First-principles data

Compound  Symmetry  System  Functional  Remark  Result  measured
Ti6C2O(001) surface  P4_2/mnm  thickness t = 4.6 Å  DFT-PBEsol  -  calculated VBM–CBM gap 0.0 eV  -
Ni2AuAgSn4  C2/m  (010) surface, 6.1 Å film  r2SCAN+rVV10  -  density of states N(E) averaged over approximately E_F ± 0.2 eV 0.546 states/eV per atom  -
Mg2Sc2MnS6(110) surface  C2/m  thickness t = 15.7 Å  DFT-r2SCAN  -  valence band maximum below the vacuum level 5.3 eV  -
Sn2PtSe6  P-31m  free-standing 2D crystal, 1 monolayer  HSEsol  -  valence band maximum below the vacuum level 6.6 eV  -
Mg5MnPt6  Immm  -  DFT-PBEsol  -  polycrystalline P-wave velocity 4.369 km s⁻¹; v_t (polycrystal) 2.340 km s⁻¹; Debye temperature from elastic wave velocities 314.4 K  -
Fe3AlGe  -  (10-11)-oriented slab, slab thickness of about 8 Å, indexed in the ordered cell, Al atoms nearest the surface replaced with Zn  DFT-PBEsol  -  density of states N(E) averaged over approximately E_F ± 0.2 eV 0.781 states/eV per atom; spin polarization P close to the Fermi level -32.37 %; max. atomic spin moment m_s 2.216 Bohr magnetons  -
SrRh2Sn2(100) surface  P4/nmm  thickness t = 4.5 Å  DFT-HSE06  -  work function φ 3.6 eV  -
Zr3Pd2In  P4/mmm  -  rMS-RPBEl  -  density of states N(E) averaged over approximately E_F ± 0.4 eV 0.891 states/eV per atom  -
SrCrF4  I4/mcm  neutral point defect Sr_i, supercell of 24 atoms  DFT-r2SCAN  -  total magnetic moment per cell 18 Bohr magnetons  -
UGeO4  I4_1/a  -  DFT-PBEsol  -  mean atomic volume 12 Å³/atom  volume 12.09 Å³/atom (diffraction)
Zr4PtGa  I422  -  DFT-PBEsol  -  mean atomic volume 20 Å³/atom  -
Ag7Cu3  P4/mmm  -  PET-MAD-S 1.6 (machine-learned potential)  -  mean atomic volume 16 Å³/atom  -
NiTa2O6  P42/mnm  -  DFT-PBEsol  doubtful: two programs disagree under PBEsol  calculated width of the largest electronic gap close to E_F 0.800 eV; calculated energy of the lowest unoccupied state relative to the highest occupied state 0.800 eV  -
Hf2AlSi2(100) surface  Immm  thickness t = 9.6 Å  DFT-HSE06  -  density of states N(E) averaged over approximately E_F ± 0.2 eV 0.360 states/eV per atom  -
PbSnTe2(11-20) surface  R-3m  thickness t = 6.7 Å  DFT-HSE06  doubtful: it includes the strain energy of another functional's geometry  surface formation energy 0.4 J m-2  -
face-centered cubic Au  -  point defect Y_Au, 1 of 27 replaced  r2SCAN+rVV10  -  density of states N(E) averaged over approximately E_F ± 0.4 eV 0.311 states/eV per atom  -
Sr2Cu2SSeF2  P4mm  -  SCAN+rVV10  -  calculated VBM–CBM gap 1.7 eV  -
MnSn2  I4/mcm  -  PBEsol+DMFT  -  largest paramagnetic-state d-shell local moment at long times 2.179 Bohr magnetons; max. instantaneous d moment 2.757 Bohr magnetons  -
3R-LaCuO2  -  point defect Mo_La, 1 of 13 replaced  PBEsol+U  -  calculated width of the largest electronic gap close to E_F 1.760 eV; calculated energy of the lowest unoccupied state relative to the highest occupied state 0.746 eV  -
HfTi5V2N4  Pm  -  DFT-HSE06  -  density of states N(E) averaged over approximately E_F ± 0.4 eV 0.370 states/eV per atom  -
Ag2Ti2HfS6  P-31m  point defect Mg_Ti, x_Mg = 16.7%  DFT-r2SCAN  -  density of states N(E) averaged over approximately E_F ± 0.4 eV 0.482 states/eV per atom  -
NaSe(11-20) surface  P6_3/mmc  thickness t = 11.6 Å  DFT (LDA)  -  electron affinity (EA) 3.8 eV  -
Ca10H10BrCl19  P1  -  HISS+SOC  -  calculated width of the largest electronic gap close to E_F 7.722 eV; calculated energy of the lowest unoccupied state relative to the highest occupied state 7.722 eV  -
V4Al3  I4/mmm  (100) surface, 7.8 Å film  HISS  -  work function φ 3.4 eV  -
Hf2ZrTiSe8  C2/m  free-standing 2D crystal, 1 monolayer  HSE06+D3  -  calculated VBM–CBM gap 0.9 eV  -
Ti7Co3  P6_3mc  neutral point defect H_i, titanium-rich, 40 atoms/cell  DFT (LDA)  doubtful: it includes the strain energy of another functional's geometry  formation enthalpy -0.7 eV  -
Au2In  Cmc21  (100) surface, 4.4 Å film  DFT-r2SCAN  doubtful: it includes the strain energy of another functional's geometry  surface formation energy 0.7 J m-2  -
SrBi2O4  C2/m  point defect Se_O (site 2 of 4), 1 of 16 replaced  SevenNet-l3i5 (machine-learned potential)  doubtful: it includes the strain energy of another functional's geometry  substitution energy 1.6 eV  -
Cu7Ge  Fm-3m  neutral point defect V_Ge, germanium-rich, 32 atoms/cell  DFT-HSE06  doubtful: it includes the strain energy of another functional's geometry  formation enthalpy 1.3 eV  -
V2Cr3  I4/mmm  neutral point defect v_Cr (14-fold site), supercell of 25 atoms  AM05  -  density of states N(E) averaged over approximately E_F ± 0.4 eV 0.952 states/eV per atom  -
Sn3PtS5Te3  Cm  neutral point defect V_Sn (site 3 of 3), supercell of 24 atoms  r2SCAN+D3(BJ)  -  density of states N(E) averaged over approximately E_F ± 0.4 eV 0.226 states/eV per atom  -
Na2SrSnI6  R3  neutral Na vacancy (site 1 of 2), 40-atom cell  DFT-r2SCAN  -  total magnetic moment per cell 1 Bohr magnetons; max. atomic spin moment m_s 0.057 Bohr magnetons  -